In4P3Sb (space group I-42m) / HISS / calculated direct band gap 1.211 eV
rock-salt BaO (space group Fm-3m), +2.4% uniaxial strain along [001], other dimensions held / HSE06 / calculated direct band gap 3.311 eV / strain energy 4.323 meV/atom / uniaxial stress (+ tensile, − compressive) 2.588 GPa; vs experiment: unstrained BaO (NaCl type, Fm-3m): smallest direct gap 3.98 eV (single crystal, 2 K, direct gap at X point)
AgAl2O3Cl (space group No. 8) / GGA-PBEsol / calculated direct band gap 1.830 eV
strontium disulfide (SrS2) (space group No. 140), at 3 GPa / r²SCAN / calculated direct band gap 2.396 eV
Y3TaO7 (space group Cmcm) / r²SCAN / calculated direct band gap 4.173 eV
CdI2-type nickel dioxide, -0.8% uniaxial strain along [1-100] / LDA (remark: doubtful: it relaxed to a cell whose proportions differ from the given one's by over 8%) / calculated direct band gap 0.971 eV
tetragonal SrHfO3 (space group I4/mcm), +1% biaxial strain in the (001) plane / GLLB-SC / calculated direct band gap 7.161 eV; vs experiment: SrHfO3 (Pnma): band gap 6.1 eV (film, spectroscopic ellipsometry)
La2CuAsS5 (space group No. 46), on the lattice of La2CuSbS5 / GW (G₀W₀@PBE) / calculated direct band gap 2.434 eV